First-principles data

Mg3GaAlO6 [R3m], +1.5% uniaxial strain along [0001] by r2SCAN+rVV10 → volume per atom 10.8 A^3/atom
Si2C3 [R3m] by PBEsol → volume per atom 9.4 A^3/atom
ordered Cd0.8Hg0.2Te [R3m], -1.6% biaxial strain in the (0001) plane by revPBE → volume per atom 37.4 A^3/atom
GeSi11 [Pmm2] by SevenNet-0 (machine-learned potential) → volume per atom 20.6 A^3/atom
BaCa2F6 [P-3m1], +1.6% biaxial strain in the (0001) plane by PET-OMAD-S+D3(BJ) (machine-learned potential) → volume per atom 15.2 A^3/atom
ordered Si0.5Ge0.5 [Cm], -1.6% biaxial strain in the (001) plane by Tersoff (force field) → volume per atom 20.8 A^3/atom
ordered Al0.5Ga1.5O3 [R3], +2% biaxial strain in the (0001) plane by PBE+D3 → volume per atom 9.9 A^3/atom
Lu4S5O [Cm] by MACE-MPA-0+D3(BJ) (machine-learned potential) → volume per atom 20.0 A^3/atom
B2 MgSc [Pm-3m] by optB88-vdW → volume per atom 22.8 A^3/atom
Pb2Hg3S5 [I-4m2], -2% biaxial strain in the (001) plane by PET-OMat-S (machine-learned potential) → volume per atom 30.1 A^3/atom
ordered Cs1.5K1.5OBr [Fmmm] by SevenNet-0+D3(BJ) (machine-learned potential) → volume per atom 33.2 A^3/atom
MgCa2TeO6 [Fm-3m] by PBE → volume per atom 12.2 A^3/atom
ordered Zn2Ge0.5Si0.5O4 [I-4] by PBEsol → volume per atom 11.7 A^3/atom
FeCoNi2 [Pmmm], -2% biaxial strain in the (001) plane by PBEsol → volume per atom 10.3 A^3/atom
PtAg2 [Fm-3m] by PBE → volume per atom 20.8 A^3/atom
HfPtS2Se2 [P3m1], +2% uniaxial strain along [1-100] by PBE+D3(BJ) → volume per atom 21.9 A^3/atom
ordered Ga0.2Al0.8P [Imm2], at 0.5 GPa by GFN1-xTB (tight binding) → volume per atom 21.5 A^3/atom
InVS2Se2 [Cm], +1.5% uniaxial strain along [001] by PBE+D3(BJ) → volume per atom 22.0 A^3/atom
BeIBr [Ima2] by PET-OMAD-S+D3(BJ) (machine-learned potential) → volume per atom 27.7 A^3/atom
ordered Ga0.5Al0.5Sb [P3m1] by MS2 → volume per atom 28.9 A^3/atom
Ba2HfTaO6 [P4/mmm], -3.6% uniaxial strain along [001] by PET-MAD-S 1.6 (machine-learned potential) → volume per atom 13.8 A^3/atom
ScCu2 [I4/mmm] by PW91 → volume per atom 14.9 A^3/atom
gallium [R-3m] by r²SCAN → volume per atom 21.7 A^3/atom; vs observed: Ga (Cmcm): volume = 18.68 Å³/atom (257 K, diffraction)
tetragonal pentatantalum trisilicide by PBE → volume per atom 16.0 A^3/atom; vs observed: volume = 15.76 Å³/atom (diffraction)
Na6SbBi [P-6m2], +1% uniaxial strain along [0001] by revPBE → volume per atom 32.3 A^3/atom
ordered Ba0.5Ca0.5TiO3 [P4/mmm] by r²SCAN → volume per atom 12.1 A^3/atom
Al7As2Sb5 [R3m] by PBE → volume per atom 28.3 A^3/atom
AuScSSe [R3m] by SevenNet-l3i5 (machine-learned potential) (remark: doubtful: it relaxed to a cell whose proportions differ from the given one's by over 8%) → volume per atom 24.8 A^3/atom
Ta3AlC2 [P63/mmc], -2% biaxial strain in the (0001) plane by PET-OMAD-S (machine-learned potential) → volume per atom 12.8 A^3/atom; vs observed: unstrained Ta3AlC2 (P63/mmc): volume = 13.18 Å³/atom (293 K, diffraction)
LiSn2Si4 [Amm2] by LDA → volume per atom 20.1 A^3/atom
BaHfFe2Si2 [P4mm], -0.8% biaxial strain in the (100) plane by PBE → volume per atom 20.3 A^3/atom
VWN2 [P-6m2] by PBEsol → volume per atom 9.3 A^3/atom